Simulation summary

1. ordered Mg1.5Zn0.5AlPN4 (space group P1, triclinic): PET-OMat-S (machine-learned potential) atomic volume 11 Å^3/atom
2. Ca2H3Br (space group P-3m1, trigonal), uniaxial strain ∥ [0001]: +0.8%: LDA strain energy 0.129 meV atom⁻¹, uniaxial stress σ (positive in tension) 0.718 GPa
3. In2AlP3 (space group C2/m, monoclinic), +0.75% isotropic strain within the (001) plane: r²SCAN reflectance (589 nm) 49.80 %, real part of the complex refractive index at 589 nm 3.999, optical constant k at λ = 589 nm 2.621, real part of the complex refractive index at 193 nm 1.088, optical constant k at λ = 193 nm 2.443
4. LuAuPd4 (space group F-43m, cubic): PET-OMat-S (machine-learned potential) ΔHf -0.6 eV atom⁻¹
5. Cs3TeO3F3 (space group R3): GAM CBM effective mass 0.68 m₀
6. ordered GaTe0.25Se0.5S0.25 (space group P3m1, trigonal): SevenNet-l3i5+D3(BJ) (machine-learned potential) shear modulus (VRH average) 10.92 GPa, Young's modulus E in the Hill approximation 29.07 GPa, C11 62.41 GPa, C12 27.39 GPa, C13 13.88 GPa, C33 37.11 GPa
7. Y2Pt3PdAl2 (space group P3m1, trigonal), uniaxial strain ∥ [0001]: -1.5%: HSE12s calculated band gap Eg 0.0 eV
8. chalcopyrite CuGaS2: LDA atomic volume 18 Å^3/atom [measured: volume 18.72 Å³/atom (diffraction)]
9. KFeO6Cl (space group P312, trigonal), pressurized to 5 GPa: B1WC net magnetic moment μ 0.2 Bohr magnetons per atom
10. Li2MoSe4 (space group Fd-3m): GGA-PBEsol compression modulus 32 GPa
11. Ca2W2N5 (space group C2/m, monoclinic), [010], [001] shear strain component = +4.5%: GGA-PBEsol density of electronic states g(E) within roughly 0.2 eV on either side of the Fermi level 0.196 states/eV per atom, strain energy 5.136 meV atom⁻¹, shearing stress (τ) 2.503 GPa
12. Ca2MnSbO6 (space group C2/m, monoclinic): GGA-PBEsol (remark: not the ground state) lowest zone-center optical phonon frequency (negative if imaginary) 77.98 cm^-1